Computed values

Q: What does SevenNet-l3i5 (machine-learned potential) give for Ti5Se4 in I4/m?
A: The C44 is 48.40 GPa, the Voigt-Reuss-Hill Poisson ratio ν_VRH is 0.316, the polycrystalline longitudinal sound velocity is 4.791 km/s, the transverse sound velocity vt of the polycrystalline aggregate is 2.485 km/s and the Debye temperature (elastic) is 313.0 K.

Q: What does PBEsol give for Co8Fe in I4/mmm, #139 (+2% [100] uniaxial strain)?
A: The magnetization M is 1.72 Bohr magnetons per atom.

Q: What does rev-vdW-DF2 give for Sn3Cl2Br4 in P-3m1, #164?
A: The calculated direct gap Eg,dir is 2.100 eV.

Task: estimate the OFR2 result for Bi2Sn2Mg in R-3m, #166.
Answer: N(E) within ~0.2 eV of EF 0.315 states/eV per atom

Q: What does PBEsol give for GdSbSO2 in Cm, #8?
A: The volume is 19.5 Å³ per atom.

Task: estimate the HSE06 result for Sn2TaS6 in R-3, #148 (applied [11-20]–[0001] shear of +2.25%).
Answer: N(E) within ~0.2 eV of EF 0.190 states/eV per atom

Q: What does r2SCAN give for Ir2PuSi2 in P4/nmm, #129 (uniaxial strain ∥ [110]: +2.25%, transverse dimensions constant) (remark: not the ground state)?
A: The magnetization M is 1.03 Bohr magnetons per atom.

Q: What does PBEsol give for PbCsBr3 in Amm2, #38?
A: The volume is 39.3 Å³ per atom.
When PbCsBr3 (Pnma) is measured, the volume is 39.83 Å³/atom (diffraction).